Calculated properties

Calculations on ordered Si₀.₅Ge₀.₅ (Ama2, #40) (uniaxial strain ∥ [100]: -0.8%) with PET-MAD-S 1.6 (machine-learned potential) yield a volume of 21.3 Å³/atom.
In the lab, unstrained Si (phase not stated) shows an electron mass of 0.19 m_e (light electrons (smaller of two masses)). With GGA-PBE, we obtain for hexagonal diamond Si ((101̄0) in-plane biaxial strain of +0.5%) a mean electron mass of 0.28 m_e.
With GGA-PBE, we obtain for Pb₂ZrNbO₆ (P4/mmm, #123) (uniaxial strain ∥ [001]: -0.75%) a calculated band gap of 0.00 eV.
With PET-OMat-S (machine-learned potential), we obtain for Ru4GeSi3 (R3) an elastic constant C44 of 74.87 GPa.
Calculations on LiGaSiO₄ (C2/m, #12) with GGA-PBEsol yield a static permittivity of 11.3.
With PBE+D3(BJ), we obtain for GeSSe (P2/m, #10) a bulk modulus of 40 GPa.
With GGA-PBE, we obtain for Ag₃NbO₄ (C2/c, #15) an energy of formation of -1.21 eV/atom.
With GGA-PBEsol, we obtain for ordered Hg₀.₅Zn₀.₅S (R3m, #160) ((112̄0) in-plane biaxial strain of -2.4%) a calculated smallest direct gap of 0.380 eV.
With PBE0@PBE, we obtain for MgAlSe₂I (P2/m, #10) ([001], [010] shear strain component = +3.6%) a calculated smallest direct gap of 2.938 eV.
Calculations on CaCuOS (Pmmm, #47) with PBE+D4 yield a calculated band gap of 0.00 eV.
Calculations on Ba₂FeNbO₆ (P4/mmm, #123) with GGA-PBEsol (remark: not the ground state) yield a lattice constant a of 3.998 Å, a lattice constant c of 8.236 Å, a density of 6.553 g/cm³ and a mean distance to the nearest neighbour of 2.138 Å.
Calculations on LiAu (R3̄m, #166) with GGA-PBE yield a volume of 16.2 Å³/atom.
Calculations on a two-dimensional structure of ordered MoS₀.₅Se₁.₅ with GGA-PBEsol (remark: doubtful) yield an electron affinity of 3.73 eV.
Calculations on Sc2GaAlO6 (P-6m2) (-3.6% biaxial strain in the (0001) plane) with PW91 yield a hole mass (harmonic mean over directions) of 1.413 m_e, an energy relative to the unstrained cell of 32.57 meV/atom and a mean in-plane stress, positive in tension of -13.95 GPa.
Calculations on Pd₂Ni₂GeSi₃ (Pm, #6) with GGA-PBE yield a mean distance from the Pd site to its 10 nearest neighbours of 2.669 Å.
Calculations on CoRuNi₂Ge₄ (Pm, #6) with GGA-PBEsol yield a density of 8.787 g/cm³, a mean distance to the nearest neighbour of 2.358 Å, a lattice constant a of 5.557 Å, a lattice constant b of 3.180 Å, a lattice constant c of 6.074 Å and a β of the conventional cell of 90.31 °.
Calculations on Pt4S4SeTe3 (R3m) (on the lattice of Sn4S4SeTe3) with GGA-PBEsol yield a calculated smallest direct gap of 0.701 eV.
With PET-OMat-S (machine-learned potential), we obtain for Nb₂Se₈I (I422, #97) (remark: without LO-TO splitting) a top optical phonon of 298 cm-1.
Calculations on MgZn₅O₆ (Cm, #8) ((001) in-plane biaxial strain of -2.25%) with MACE-MPA-0+D3(BJ) (machine-learned potential) yield a volume of 11.9 Å³/atom.
Calculations on rock-salt SrS (Fm-3m) (at 4.5 GPa) with DFT-LDA yield a mean electron mass of 0.38 m_e.
Experimentally, SiO2 (P3221) at ambient pressure has a volume of 13.03 Å³/atom (diffraction). Calculations on low quartz (SiO₂) (at p = 20 GPa) with GGA-PBE yield a volume of 9.9 Å³/atom.
With r2SCAN meta-GGA, we obtain for ordered W₀.₅Mo₀.₅N (P3m1, #156) ((0001) in-plane biaxial strain of +1.5%) a density of states within about 0.4 eV of the Fermi level of 0.378 states/eV per atom.
Calculations on Pb₃MgS₄ (R3̄m, #166) with PET-MAD-S 1.6 (machine-learned potential) yield a volume of 24.4 Å³/atom.
With PBE0@PBE, we obtain for ordered Ge₀.₅Si₀.₅O₂ (Cmmm, #65) (uniaxial strain ∥ [100]: -1.5%) a calculated band gap of 5.89 eV.